B2PN (Pmc21) | DFT (PBEsol) | volume 8.6 Å³/atom
rock-salt HfC (Fm-3m) | DFT (PBE) | volume 12.5 Å³/atom
TaWMo2 (F-43m) | SevenNet-l3i5 (machine-learned potential) | volume 16.5 Å³/atom
cubic lithium sulfide, -2.4% isotropic strain within the (111) plane | AM05 | volume 14.8 Å³/atom [lab value: unstrained Li2S (Fm-3m): volume 15.62 Å³/atom (diffraction)]
α-sodium aluminate | DFT-LDA | volume 9.1 Å³/atom
In3N2P (P3m1) | DFT (PBEsol) | volume 18.4 Å³/atom
TaGeC2 (R3m) | DFT (PBEsol) | volume 13.1 Å³/atom
Al (Fm-3m), +1.6% biaxial strain in the (111) plane | r2SCAN meta-GGA | volume 16.3 Å³/atom [lab value: unstrained Al (Fm-3m): volume 16.60 Å³/atom (diffraction)]
CaPd2Si2 (I4/mmm) | DFT (PBEsol) | volume 17.1 Å³/atom
lithium hexafluoroarsenate (R-3) | DFT (PBE) | volume 13.0 Å³/atom
3R-copper indium oxide | DFT (PBE) | volume 14.2 Å³/atom [lab value: volume 13.60 Å³/atom (diffraction)]
NiAs-type PtSn (P63/mmc), at 6 GPa | DFT-LDA | volume 18.9 Å³/atom [lab value: PtSn (P63/mmc) at ambient pressure: volume 19.78 Å³/atom (diffraction)]
PtRh (I41/amd) | PET-OMAD-S (machine-learned potential) | volume 14.2 Å³/atom
sodium (Im-3m) | DFT (PBE) | volume 36.3 Å³/atom [lab value: volume 39.49 Å³/atom (293 K, diffraction)]
α-gallium nitride, external pressure of 9 GPa | Tersoff (force field) | volume 10.9 Å³/atom [lab value: GaN (P63mc) at ambient pressure: volume 11.52 Å³/atom (diffraction)]
Sc2GaN3 (I4/mmm) | DFT (PBEsol) | volume 10.7 Å³/atom
LaSc3As4 (Pm-3m) | PET-OMAD-S (machine-learned potential) | volume 22.5 Å³/atom
TaAl (P4/mmm) | DFT (PBEsol) | volume 16.4 Å³/atom
hcp lithium (P63/mmc) | DFT (PBEsol) | volume 20.2 Å³/atom [lab value: volume 21.34 Å³/atom (78 K, diffraction)]
RuMo (P-3m1) | DFT (PBEsol) | volume 14.4 Å³/atom
InB3P4 (P-4m2) | GFN1-xTB (tight binding) | volume 15.0 Å³/atom
TaTi2B6 (R-3m) | DFT (PBEsol) | volume 8.6 Å³/atom
NbRuGe2 (I-4m2) | PET-OMat-S (machine-learned potential) | volume 15.9 Å³/atom
zincblende magnesium sulfide | BLYP | volume 23.7 Å³/atom [lab value: MgS (Fm-3m): volume 17.61 Å³/atom (diffraction)]